DFT results

Formula & Space group & Case & measured & Method & Remark & Result \\
\hline
tetragonal Ru$_4$Zr$_5$Sc(101) slab & No. 123 & 12.7 Å thick film & - & r²SCAN & - & electronic DOS in a window of about ±0.2 eV centered on the Fermi energy 0.803 states/eV per atom \\
monoclinic CrSc$_2$C$_2$(001) slab & No. 12 & 5.5 Å thick film & - & HSE & - & electronic DOS in a window of about ±0.2 eV centered on the Fermi energy 0.388 states/eV per atom \\
tetragonal SnRh$_8$(100) slab & No. 139 & 8.1 Å thick film & - & LDA (VWN) & - & electronic DOS in a window of about ±0.2 eV centered on the Fermi energy 1.792 states/eV per atom \\
orthorhombic Ni$_3$Co & No. 44 & - & Ni3Co (Fm-3m): ordered moment = 1.9 μB (for Co, neutron diffraction) & DFT-LDA & - & electronic DOS in a window of about ±0.2 eV centered on the Fermi energy 1.439 states/eV per atom; average v$_F$ 2.123 10⁵ m/s; spin polarization ratio near the Fermi energy -77.51 %; highest spin magnetic moment among all atomic sites 1.635 Bohr magnetons \\
tetragonal MnMgGe & No. 129 & - & ordered moment = 3.3 μB (powder, for Mn, 2 K, neutron diffraction) & GGA-PBEsol & - & electronic DOS in a window of about ±0.2 eV centered on the Fermi energy 0.551 states/eV per atom; spin polarization ratio near the Fermi energy -16.41 %; highest spin magnetic moment among all atomic sites 1.961 Bohr magnetons \\
trigonal Pd$_2$PtTe$_3$Se$_3$ & No. 156 & - & - & r²SCAN & - & electronic DOS in a window of about ±0.2 eV centered on the Fermi energy 0.423 states/eV per atom \\
trigonal GaRu$_3$Ti$_2$(10-10) slab & No. 164 & 11.1 Å thick film & - & MS-B86bl & - & electronic DOS in a window of about ±0.2 eV centered on the Fermi energy 0.450 states/eV per atom \\
Mg3Ir2CuIn3 & P-62m & (10-10) surface, 19.8 Å film & - & GGA-PBEsol & doubtful & electronic DOS in a window of about ±0.2 eV centered on the Fermi energy 0.411 states/eV per atom \\
tetragonal NiPdPtCo(100) slab & No. 119 & 5.6 Å thick film & - & vdW-DF-cx & - & electronic DOS in a window of about ±0.2 eV centered on the Fermi energy 1.500 states/eV per atom; highest spin magnetic moment among all atomic sites 2.052 Bohr magnetons \\
orthorhombic Zn$_2$Ir$_3$Y$_3$Mg(010) slab & No. 38 & 18.3 Å thick film & - & HSE12s & - & electronic DOS in a window of about ±0.2 eV centered on the Fermi energy 0.367 states/eV per atom \\
rhombohedral Pt$_2$PdSb$_2$(10-11) slab & No. 166 & 10.3 Å thick film & - & HSEsol & doubtful & electronic DOS in a window of about ±0.2 eV centered on the Fermi energy 0.303 states/eV per atom \\
rhombohedral Zn$_2$Co$_3$Ge$_2$(0001) slab & No. 166 & 12.9 Å thick film & - & HSE & - & electronic DOS in a window of about ±0.2 eV centered on the Fermi energy 0.341 states/eV per atom \\